Simulation summary

tricobalt boride (Co3B) (No. 140) by r2SCAN => formation enthalpy -0.07 eV per atom
Cs2NiTe2S (No. 2) by r2SCAN+rVV10 => formation enthalpy -0.84 eV per atom
Ba6La6RhPd24Zn8 (No. 221) by r2SCAN => formation enthalpy -0.71 eV per atom
Na26Li2Mg24RhBi25 (No. 75) by r2SCAN+rVV10 => formation enthalpy -0.49 eV per atom
CaPd6Ag (No. 123) by r2SCAN => formation enthalpy -0.27 eV per atom
K2NaSrCaY3Mn4O16 (No. 2) by r2SCAN => formation enthalpy -2.68 eV per atom
boron oxide (B2O3) (No. 81) by r2SCANh => formation enthalpy -2.50 eV per atom [expt.: B2O3 (hexagonal, P3121): formation enthalpy = -1273.5 kJ/mol (298 K)]
α-bismuth oxide by r2SCAN+D4 => formation enthalpy -1.34 eV per atom [expt.: formation enthalpy = -573.9 kJ/mol (α (bismite), 298 K)]
Y4AlTe3 (No. 13) by PBEsol => formation enthalpy -1.14 eV per atom
PbAs2O6 (No. 162) by HSE06 => formation enthalpy -1.28 eV per atom
Pt2Al3 (No. 164) by r2SCAN => formation enthalpy -1.09 eV per atom [expt.: formation enthalpy = -475 kJ/mol (quoted from the de Boer and Pretorius compilations)]
MnRh3Ga4 (I4/mmm) by r2SCAN => formation enthalpy -0.53 eV per atom
Fe11V2O4(PO4)7 (No. 1) by r2SCAN+U => formation enthalpy -2.16 eV per atom
KCu14Ag3 (No. 164) by r2SCAN => formation enthalpy 0.06 eV per atom
Na2Si25C24H15I (No. 1) by HSEsol => formation enthalpy -0.27 eV per atom
BiSbO3 (No. 14) by r2SCAN => formation enthalpy -1.36 eV per atom